Simulation summary

Q: What does PBEsol+U give for YFeB2O6 (R-3) (remark: not the ground state)?
A: The calculated band gap Eg is 2.25 eV.

Task: estimate the TM result for LaLuCo2Si2 (Imma) (-1.2% uniaxial strain along [100]).
Answer: calculated band gap Eg 0.00 eV

Task: estimate the HISS result for Ga6AlP3Sb4 (R3m).
Answer: calculated band gap Eg 0.24 eV

Q: What does DFT-r2SCAN give for Mn2FePt9 (P-3m1)?
A: The calculated band gap Eg is 0.00 eV.

Q: What does HSE06+D3 give for SbF3 (Cmcm)?
A: The calculated band gap Eg is 4.99 eV.
In experiments on SbF3 (Ama2), the optical gap is 4.3 eV (UV-vis-NIR absorption edge).

Task: estimate the HSE12s result for copper dialuminide (Cmcm).
Answer: calculated band gap Eg 0.00 eV
In experiments on CuAl2 (CuAl2 type, I4/mcm), the band gap is 0 eV (a metal, no gap).

Task: estimate the HISS result for AgCd2GaO4 (Pmn21).
Answer: calculated band gap Eg 2.30 eV

Task: estimate the HSEsol result for Tl3In2I5 (C2/m).
Answer: calculated band gap Eg 2.23 eV

Q: What does PBEsol0 give for InGa3N4 (R3m) (+2.25% shear strain between [1-100] and [11-20])?
A: The calculated band gap Eg is 2.44 eV.
Experimentally, InGa3N4 (alloy, P63mc) has a band gap of 2.55 eV (film, 105 nm, 295 K, optical transmission).

Task: estimate the DFT-r2SCAN result for TiNbMn4 (F-43m) (remark: doubtful).
Answer: calculated band gap Eg 0.00 eV

Task: estimate the OFR2 result for beta-SrSi2 (I41/amd).
Answer: calculated band gap Eg 0.00 eV
Experimentally, SrSi2 (SrSi2 type, P4332) has a band gap of 0.04 eV (thermal gap from carrier density at 180-300 K, Hall carrier density).

Task: estimate the GLLB-SC result for caesium bromide (P63/mmc).
Answer: calculated band gap Eg 8.43 eV
Measurements on CsBr (CsCl type, Pm-3m) find a band gap of 7.3 eV (mostly low-temperature values).

Q: What does DFT-HSE06 give for CdBe4S2Se3 (Imm2)?
A: The calculated band gap Eg is 3.15 eV.

Q: What does DFT-HSE06 give for B2AsP (Pmc21)?
A: The calculated band gap Eg is 1.51 eV.

Q: What does WC give for CoSn2 (I4/mcm)?
A: The calculated band gap Eg is 0.00 eV.

Task: estimate the HSE03 result for Sr3STe2 (C2/m).
Answer: calculated band gap Eg 2.26 eV